* orthorhombic Au5Ca6Ga (#71): DFT-r2SCAN elastic stiffness C11 90.9 GPa, elastic stiffness C12 38.4 GPa, elastic stiffness C13 31.6 GPa, elastic stiffness C22 83.2 GPa, elastic stiffness C23 41.7 GPa, elastic stiffness C33 87.0 GPa
* trigonal Au2CMn4N (#164): DFT-r2SCAN volume per atom 13 Å^3/atom
* Cu2SiO3 (Imm2): DFT-r2SCAN me*[010] 0.50 m0, me* along a 0.58 m0, electron effective mass along c 0.86 m0
* NiIr2O6 (P321): r²SCAN+U volume per atom 10 Å^3/atom
* 1T-RhTe2 (P-3m1): r²SCAN+rVV10 rigidity modulus 21.2 GPa, elastic modulus (E) 56.7 GPa, negative ratio of transverse to axial strain 0.34, crystal density 8.26 g/cm3, bulk modulus of elasticity 55.0 GPa, universal anisotropy index A^U 1.6 [measured: density = 8.26 g/cm³ (X-ray density)]
* orthorhombic LaLiN4Th2 (#63): DFT-r2SCAN modulus of the lanthanum nuclear quadrupole coupling e²Qq/h 54.2 MHz, highest La NQR frequency 11.4 MHz, zz component of the Th electric-field-gradient tensor in its principal axis system 24.4 ×10²¹ V/m², ηQ(Th) 0.01, modulus of the thorium nuclear quadrupole coupling e²Qq/h 1836 MHz, highest Th NQR frequency 551 MHz
* orthorhombic BMg2MnO5 (#55): r²SCAN+U largest magnetic moment from the spin density integrated over an atomic sphere 3.34 μB, energy by which the best altermagnetic configuration is favored over the best non-altermagnetic one -38 meV per magnetic atom
* orthorhombic Ac2BaH8 (#71): DFT-r2SCAN NN H–H separation 2.44 angstrom, shortest Ac–H distance 2.50 angstrom, shortest Ba–H distance 2.62 angstrom
* thortveitite-type O7Sc2Si2: DFT-r2SCAN bulk modulus divided by modulus of rigidity 2.21, longitudinal wave speed cL 9.05 km s⁻¹, shear sound velocity 4.81 km s⁻¹, average acoustic velocity 5.37 km s⁻¹, θD 709 K, glass limit of κ_lat 2.0 W/(m·K)
* rhombohedral AtF2Rb (#166): DFT-r2SCAN theoretical Eg (direct) 1.95 eV, theoretical band gap with SOC 1.34 eV, theoretical minimum direct band gap with spin-orbit coupling 1.37 eV
* Nb6RhPt5 (Immm): DFT-r2SCAN zz component of the Rh electric-field-gradient tensor in its principal axis system -2.80 ×10²¹ V/m², ηQ(Rh) 0.05
* cubic AlCoNi2 (#216): DFT-r2SCAN volume per atom 11 Å^3/atom
* triclinic C10H6Cl3NO2S (#2): r²SCAN+rVV10 volume per atom 12 Å^3/atom [measured: volume = 13.10 Å³/atom (299 K, diffraction)]
* orthorhombic ScCm2NbO7 (#74): DFT-r2SCAN zz component of the Sc electric-field-gradient tensor in its principal axis system 4.74 ×10²¹ V/m², ηQ(Sc) 0.59, modulus of the scandium nuclear quadrupole coupling e²Qq/h 25.2 MHz, highest Sc NQR frequency 5.21 MHz, zz component of the Nb electric-field-gradient tensor in its principal axis system 12.0 ×10²¹ V/m², ηQ(Nb) 0.32
* tetragonal La2NiRh4Sb3 (#115): DFT-r2SCAN D(EF) 0.66 per eV per atom
* cubic CoMo3NPt (#198): DFT-r2SCAN magnetic moment 0.3 μB/atom